First-principles data

compound & space group & system & measured & method & remark & result \\
\hline
Au3PTe4 & Pmn21 & - & - & r2SCAN+rVV10 & - & ΔEf 0.1 eV atom⁻¹ \\
ordered CdTe0.75S0.25 & P3m1 & (11-21) surface & - & r2SCAN+rVV10 & - & γ_surf 0.4 J m⁻² \\
Li2HgSiO4 & I-42m & - & - & DFT-r2SCAN & - & V/N 11 Å^3/atom \\
ordered Ga0.25Al0.75As & P-43m & - & - & HSEsol & - & V/N 22 Å^3/atom \\
Mg2GeSiN4 & Pc & (010) surface & - & DFT-r2SCAN & - & γ_surf 1.9 J m⁻² \\
Ti6C2O & C2/m & - & - & DFT-r2SCAN & - & D_calc 4.71 g cm⁻³; decomposition energy ΔEd (compound minus competing phases) 60 meV/atom; energy of cohesion 6.24 eV atom⁻¹; D(EF) 0.77 per eV per atom \\
K6ZnSe4 & P63mc & - & - & DFT-HSE06 & - & calculated smallest direct gap 2.58 eV \\
CdI2-type hafnium disulfide & - & - & - & r2SCAN with independent particles and HSE06's gap, where absorption reaches 1 per μm & by direct transitions alone, 0.97 eV above the indirect gap & threshold energy hν for an absorption coefficient of 1 per micron 2.81 eV \\
orthorhombic copper zinc silicon selenide & - & gap: own, wavelength: 589, thickness: 500 & - & DFT-r2SCAN & - & calculated absorption onset offset E_onset − Eg 0.24 eV; calculated Kane energy at the minimum direct band gap 1.27 eV; index of refraction at 589 nm 2.97; double refraction for 589 nm light 0.186 \\
TaNiB & Cmcm & - & - & DFT-r2SCAN & - & G-modulus 165 GPa; Young's modulus 412 GPa \\
Bi3Se4 & R-3m & - & - & DFT-r2SCAN & - & D_calc 7.41 g cm⁻³; decomposition energy ΔEd (compound minus competing phases) 79 meV/atom; energy of cohesion 2.75 eV atom⁻¹; D(EF) 0.37 per eV per atom \\
LaPd5 & P6/mmm & - & - & PBEsol with the coupling to phonons & - & Sommerfeld constant γ 21.49 mJ/(mol K²) \\
GaSiTe & R-3m & - & - & r2SCAN+D4 & - & low-frequency dielectric constant 10 \\
MnCoGa & I4mm & - & - & DFT-r2SCAN & - & D_calc 7.94 g cm⁻³; decomposition energy ΔEd (compound minus competing phases) -6 meV/atom; energy of cohesion 3.85 eV atom⁻¹; D(EF) 0.17 per eV per atom \\
barium yttrium tantalate (Ba2YTaO6) & Fm-3m & (100) surface & - & DFT-r2SCAN & - & γ_surf 1.1 J m⁻² \\
B2 ScAg & - & (111) surface & - & DFT-r2SCAN & - & γ_surf 1.4 J m⁻² \\
Cd2ZnSe3 & Imm2 & - & Cd2ZnSe3 (alloy, P63mc): band gap 1.99 eV (295 K, photoluminescence) & DFT-HSE06 & - & calculated smallest direct gap 1.67 eV; calculated band-gap energy (incl. SOC) 1.55 eV \\
ordered Ba0.5Ca0.5Cd2 & P6/mmm & - & - & DFT-r2SCAN & - & V/N 30 Å^3/atom \\
CaLaGa3OS6 & P21 & - & - & r2SCAN+rVV10 & - & ΔEf -1.7 eV atom⁻¹ \\
Li3Mg2Sn3 & Immm & - & - & r2SCAN+rVV10 & - & D_calc 4.19 g cm⁻³; decomposition energy ΔEd (compound minus competing phases) 46 meV/atom; energy of cohesion 2.66 eV atom⁻¹; D(EF) 0.26 per eV per atom \\
Sc4GeTe4 & C2/m & - & - & r2SCAN+rVV10 & - & V/N 27 Å^3/atom \\
SrCuScTe3 & Cmcm & - & - & AMSET (on r2SCAN's bands) & - & photodiode electron mobility μn 24.8 cm²/Vs; μp in the photodiode 69.6 cm²/Vs \\
ordered Mg0.75Cd0.25Se & P-43m & - & - & DFT-r2SCAN & - & bulk modulus K 50 GPa \\
Ag6GeO4(SO4) & I41/amd & - & - & DFT-r2SCAN & - & G-modulus 21 GPa; Young's modulus 59 GPa \\